First-principles data

r²SCAN run on Sc2Te (space group Pnma) finished: mean interband contribution to Im ε between 800 and 2500 nm = 26.6, volume-normalized absorption cross-section of a small spherical particle in water, averaged over λ = 700–1350 nm = 7.8 μm² per μm³, volume-normalized absorption cross-section of a small spherical particle in water, averaged over λ = 400–700 nm = 18.9 μm² per μm³
r²SCAN run on Mg3Pd (11-20) surface (space group P63/mmc, hexagonal) finished: E_vac − EF = 3.90 eV
the Bethe-Salpeter equation (on r2SCAN's bands) run on BiTeO4 (space group Cc, monoclinic) finished: S1 exciton binding energy (BSE) = 0.364 eV, E(S1) − E(T1) = 134.0 meV, polarization-maximized oscillator strength of the lowest bright excitonic transition = 1.3 per nm³, total oscillator strength of the lowest bright exciton = 0.44 per nm³, E(first non-dark singlet) − E(S1) = 98 meV, splitting between the lowest singlet and the lowest bright exciton = 98 meV
r²SCAN run on LiNb2Ru3 (space group P-3m1, trigonal) finished: bulk modulus K = 218 GPa
r²SCAN run on fluorite CdF2 (space group Fm-3m) finished: calculated bandgap energy = 3.79 eV; vs expt.: optical gap 8.0 eV (reflection spectroscopy)
Boltzmann equation in r2SCAN+U run on Mg2MnAsO6 (space group P1, triclinic) finished: relative contribution of phonon coherences to the lattice thermal conductivity at room temperature (BTE, r2SCAN+U) = 3.00 %, mean fractional phonon linewidth ⟨Γ/ω⟩ at room temperature from r²SCAN+U = 1.3 %
HSE run on Na2TiGeO5 (space group P4/nmm, tetragonal) finished: calculated lowest direct bandgap = 5.51 eV
r2SCAN, harmonic run on scheelite-type CaZnF4 finished: maximum phonon frequency (r2SCAN) = 523 cm⁻¹, lowest wavenumber of the cell-doubling phonons calculated with r2SCAN (negative if imaginary) = 32 cm⁻¹, r2SCAN ratio of the top to the bottom of the first phonon gap (1 if gapless) = 1.02, single-axis r.m.s. atomic displacement √⟨u²⟩ of F at T = 0 K (r2SCAN meta-GGA) = 0.0671 Å, average F-projected phonon frequency (r2SCAN) = 279.6 cm⁻¹, F-sublattice mean force constant at the r2SCAN level = 107 N/m
the bands' velocities (r2SCAN, with PBEsol's spin-orbit correction) run on rock salt LaTe finished: unscreened plasma frequency (r2SCAN, spin-orbit corrected where applicable) = 4.93 eV
r²SCAN run on Zn3MnS4 (space group P3m1, trigonal) finished: frequency of the lowest-lying optic mode at the zone centre = 52 cm⁻¹
r²SCAN run on MnP-type PdGe (space group Pnma), (111) surface finished: surface energy σ = 1.12 J m⁻²
r²SCAN run on VFe (space group Pm-3m, cubic) finished: net magnetic moment μ = 0.41 Bohr magnetons per atom; vs expt.: saturation moment per atom 0.49 μB (CuZn type, 0 K, ordered state)
r2SCAN with independent particles and HSE06's gap run on BaGa2SiS6 (space group P1) finished: Abbe's number = 20.1, spread of the absorption onset energy E_onset between polarisations = 0.20 eV, independent-particle electronic dielectric constant = 5.17, theoretical maximum solar cell efficiency for a film 500 nm thick = 0.0 %, α at λ = 589 nm = 0.00 per μm
r²SCAN run on CaCu2In (space group Pmma, orthorhombic) finished: net magnetic moment μ = 0.00 Bohr magnetons per atom
r²SCAN run on Y4As3 (space group R-3m), (01-18) surface finished: E_vac − EF = 3.36 eV
r2SCAN with independent particles and G0W0's gap, where absorption reaches 1 per μm run on Sr2SbCl (space group R-3m, rhombohedral) finished: absorption onset (α = 1 μm⁻¹) = 2.06 eV
GGA-PBEsol run on V3CAs (space group Cmcm) finished: calculated bandgap energy = 0.00 eV
Boltzmann equation in r2SCAN+U run on AgCrO4 (space group P-1, triclinic) (remark: without scattering by spins) finished: r2SCAN+U Boltzmann-transport phonon thermal conductivity anisotropy factor (highest/lowest direction) at room temperature = 4.63, lowest directional κL at room temperature (r2SCAN+U, phonon BTE) = 0.80 W m⁻¹ K⁻¹, orientation-averaged phonon thermal conductivity at room temperature from r²SCAN+U Boltzmann transport calculations = 2.43 W m⁻¹ K⁻¹, average lattice thermal conductivity at room temperature for a grain size of 20 nm (r2SCAN+U) = 1.55 W m⁻¹ K⁻¹
HSE run on Ge2Te3 (space group C2/c, monoclinic) finished: volume = 37.2 A^3/atom
HSE06 with independent particles run on Rb3MnF7 (space group P4/mbm, tetragonal) finished: HSE06 Abbe number = 49.4, HSE06 high-frequency dielectric constant in the independent-particle approximation = 2.24, HSE06 absorption coefficient at 193 nm = 10.68 per μm
r²SCAN run on Hf3MoZn2 (01-12) surface (space group P-3m1, trigonal) finished: surface energy σ = 2.06 J m⁻²
r²SCAN run on LaRhAuGe2 (space group P4/nmm, tetragonal), treated as non-magnetic finished: volume = 19.8 A^3/atom
GGA-PBEsol run on Sc4Zn (space group C2/m, monoclinic), wavelength: 633, thickness: 10 finished: b* = 2, CIELAB chroma = 2, α_sol (flat surface) = 42 %, light transmittance τv of a layer of thickness 10 nm under daylight illumination = 26 %, width of the photon-energy range with indefinite permittivity = 0.00 eV, polarised reflectance contrast ΔR at 633 nm = 6 points
r2SCAN+rVV10 run on Pd5SnSe2 (space group I4/mmm, tetragonal) finished: ρ = 9.32 g/cm3, energy relative to the most stable decomposition products = 31 meV/atom, E_coh = 4.31 eV/atom, DOS at EF = 0.35 per eV per atom